DFT results

La<sub>2</sub>STeH<sub>2</sub> (No. 164) (+3% [1-100] uniaxial strain) was studied in PET-MAD-S 1.6+D3(BJ) (machine-learned potential), where its strain energy E<sub>s</sub> equals 6.111 meV/atom and its σ<sub>uniaxial</sub> (tensile > 0) equals 3.184 GPa.

Within PBEsol, Rb<sub>3</sub>CrO<sub>4</sub> (No. 121) is found to have a ρ<sub>calc</sub> of 3.785 g/cm3, a nearest-neighbor distance averaged over all atoms of 2.119 angstrom, a cell length a of 6.725 angstrom, a lattice constant c of 7.225 angstrom and a mean bond length between the Rb site and its 4 nearest neighbours of 2.804 angstrom.

MnGeSe<sub>4</sub> (No. 10) (AFM, alternating (001) planes) was studied in LDA (remark: doubtful: it includes the strain energy of another functional's geometry), where its energy difference ΔE with respect to the ferromagnetically initialised state equals 8.92 meV per Mn atom.

Within sX-LDA, SrCaAg2O4 (P-1) is found to have a theoretical band-gap energy of 1.48 eV.

BaZn<sub>2</sub>O<sub>3</sub> (No. 71) (in the unit cell of SrZn<sub>2</sub>O<sub>3</sub>) was studied in DD-RSH-CAM, where its theoretical band-gap energy equals 4.58 eV.

Within LDA, vanadium digermanide (VGe<sub>2</sub>) (No. 139) is found to have a C13 of 78.43 GPa, a C33 of 292.9 GPa, a C44 of 157.0 GPa, a Poisson's ratio ν<sub>H</sub> in the Hill approximation of 0.187, a longitudinal wave speed c<sub>L</sub> in a polycrystal of 6.253 km s⁻¹ and a S-wave velocity of the polycrystalline material of 3.879 km s⁻¹.

Within HSE06, WRh (No. 38) (in the unit cell of CrRh) is found to have a theoretical band-gap energy of 0.00 eV. When unstrained WRh (phase not stated) is measured, the band gap is 0 eV (a metal, no gap).

Ba<sub>2</sub>Ru<sub>2</sub>AsPF<sub>2</sub> (No. 74) (+3% [100]/[001] shear strain) was studied in PET-OMAD-S (machine-learned potential), where its strain energy E<sub>s</sub> equals 2.162 meV/atom and its tangential stress equals 1.180 GPa.

Cu<sub>2</sub>CdSiSe<sub>2</sub>Te<sub>2</sub> (No. 5) was studied in r2SCAN, where its directionally averaged hole effective mass (harmonic mean) equals 0.226 m0.

TiPdNi<sub>2</sub>Ge<sub>2</sub> (No. 99) was studied in PBEsol+SOC, where its net magnetization equals 0.00 μB per atom.

Within HSE06, LiIn<sub>2</sub>S<sub>3</sub>I (No. 8) is found to have a theoretical minimum direct energy gap of 2.351 eV.

BaSbAsO6 (P312) was studied in MACE-MPA-0 (machine-learned potential), where its VRH shear modulus G equals 47.10 GPa, its E<sub>Hill</sub> equals 120.8 GPa, its C11 equals 221.7 GPa, its C12 equals 94.45 GPa, its C13 equals 40.85 GPa and its C33 equals 109.2 GPa.

Within GFN1-xTB (tight binding), Ge<sub>4</sub>Si<sub>5</sub>C<sub>3</sub> (No. 156) ((0001) in-plane biaxial strain of +1.6%) is found to have a cell volume per atom of 17.7 Å³/atom.

Within PBEsol, K<sub>6</sub>Fe<sub>2</sub>O<sub>5</sub> (No. 8) (+1.6% [001] uniaxial strain) (remark: doubtful) is found to have an average electron effective mass of 1.55 m0.

Within EAM (force field), MoCo (Pm-3m) (on the lattice of TiCo) is found to have a VRH shear modulus G of 74.57 GPa, an E<sub>Hill</sub> of 196.0 GPa, a C11 of 254.0 GPa, a C12 of 136.7 GPa, a C44 of 87.54 GPa and a Poisson's ratio ν<sub>H</sub> in the Hill approximation of 0.314.

indium aluminum tungsten oxide (InAlWO6) (No. 163) (-1.2% (11-20) biaxial strain) was studied in r2SCAN, where its strain energy E<sub>s</sub> equals 3.544 meV/atom and its mean biaxial stress (tension positive) equals -3.959 GPa.

HgN3 (P21/c) (at 1 GPa) was studied in HSE06+D3, where its distance from Hg to its farthest first-shell neighbor equals 2.172 angstrom and its relative volume variation equals -4.779 %.

Within HSE06, Cu2HgGeSe3Te (Aem2) is found to have a theoretical band-gap energy of 0.34 eV.

Within r2SCAN, NaCoC4O4 (I-4m2) is found to have a cell volume per atom of 14.9 Å³/atom. In experiments on NaCoC4O4 (Pbcm), the volume is 17.49 Å³/atom (diffraction).

Within HSE06, o-hafnium(IV) oxide (No. 29) (uniaxial strain ∥ [001]: -2.25%, transverse dimensions constant) (remark: doubtful: two programs disagree under PBEsol) is found to have a strain energy E<sub>s</sub> of 7.288 meV/atom.

MgTiN<sub>2</sub> (No. 166) was studied in r2SCAN, where its C13 equals 75.34 GPa, its C33 equals 448.3 GPa, its C44 equals 138.2 GPa, its Poisson's ratio ν<sub>H</sub> in the Hill approximation equals 0.190, its longitudinal wave speed c<sub>L</sub> in a polycrystal equals 10.21 km s⁻¹ and its S-wave velocity of the polycrystalline material equals 6.318 km s⁻¹.

Within PET-OMat-S (machine-learned potential), FeCoPtNi (No. 10) ((100) in-plane biaxial strain of -1%) is found to have a cell volume per atom of 12.3 Å³/atom.

NbWCN (No. 156) (at 9 GPa) was studied in WC, where its electronic density of states near the Fermi level (within about 0.2 eV) equals 0.445 states/eV per atom.

Within r2SCAN, ZrPd<sub>2</sub>Cu (No. 139) ((110) in-plane biaxial strain of -3%) is found to have an electronic density of states near the Fermi level (within about 0.2 eV) of 0.383 states/eV per atom, an average electron speed at the Fermi level of 5.235 10⁵ m/s, a strain energy E<sub>s</sub> of 30.15 meV/atom and a mean biaxial stress (tension positive) of -10.36 GPa.